Simulation summary

La<sub>2</sub>YCu<sub>3</sub>O<sub>6</sub> [No. 12] / DFT (r2SCAN) / density: 5.279 g/cm³ / average nearest-neighbor distance: 1.953 Å / unit-cell edge length a: 6.470 Å / unit cell dimension b: 11.21 Å / lattice constant c: 6.064 Å / β angle of the conventional unit cell: 110.8 deg
CsCl-type NiHf / mBEEF / volume per atom: 15.4 A^3/atom
Mg<sub>2</sub>TiVIr<sub>2</sub>Zn<sub>2</sub> [No. 115] / hybrid DFT (HSE06) / N(E) within ~0.2 eV of E<sub>F</sub>: 0.488 states/eV per atom / arithmetic mean of the Voigt and Reuss shear moduli: 41.20 GPa / polycrystalline Young's modulus (Hill): 113.6 GPa / single-crystal elastic constant C11: 211.3 GPa / single-crystal elastic constant C12: 120.8 GPa / single-crystal elastic constant C13: 136.0 GPa
CO2 [Pbcn] / evGW0@PBEsol / calculated energy gap: 10.86 eV
TiSn<sub>2</sub>O<sub>6</sub> [No. 162], ordering with P-31m symmetry, 33% of pairs unlike / DFT (r2SCAN) / density: 6.188 g/cm³ / average nearest-neighbor distance: 2.019 Å / unit-cell edge length a: 5.147 Å / lattice constant c: 8.921 Å
Hg5ZnSe5Te [P3], +2% biaxial strain in the (0001) plane / OFR2 / volume per atom: 29.4 A^3/atom
HfZrSnTe6 [P3m1], -0.8% biaxial strain in the (11-20) plane / r²SCAN+rVV10 / calculated energy gap: 0.00 eV
SrTaNO<sub>2</sub> [No. 99] / DFT-PBEsol / conduction-band effective mass: 0.46 mₑ
ordered Hf<sub>0.5</sub>Ti<sub>0.5</sub>Tl<sub>2</sub>Al<sub>3</sub> [No. 121] / PET-MAD-S 1.6 (machine-learned potential) / volume per atom: 20.4 A^3/atom
CoNiSi<sub>2</sub> [No. 4], (010) biaxial strain, ε = +3.6% / DFT-PBEsol / volume per atom: 11.3 A^3/atom
Ba5P4 [Cmce] / DFT (r2SCAN) / unit-cell edge length a: 16.62 Å / unit cell dimension b: 8.390 Å / lattice constant c: 8.476 Å / density: 4.556 g/cm³ / average nearest-neighbor distance: 3.018 Å; vs measured: a = 16.521, b = 8.342, c = 8.422 Å (on the paper's own axes)
NpSi [No. 11], +4.5% (100) biaxial strain, out-of-plane dimension fixed / DFT-PBEsol (remark: doubtful: this method may have relaxed the cell to another structure than the given one) / average nearest-neighbor distance: 2.693 Å / shortest bond length from Np to its first coordination sphere: 2.905 Å / longest Np–X distance (X = first-shell neighbor): 3.110 Å
Zn<sub>6</sub>Sn [No. 166] / MS0 / N(E) within ~0.2 eV of E<sub>F</sub>: 0.283 states/eV per atom
CoRh3P4S4 [R3] / hybrid DFT (HSE06) / volume per atom: 14.4 A^3/atom
FeGe<sub>2</sub>F<sub>6</sub> [No. 2] / r²SCAN+rVV10 / volume per atom: 14.8 A^3/atom
InSbF<sub>6</sub> [No. 148] / hybrid DFT (HSE06) / ΔH<sub>f</sub>: -2.29 eV/atom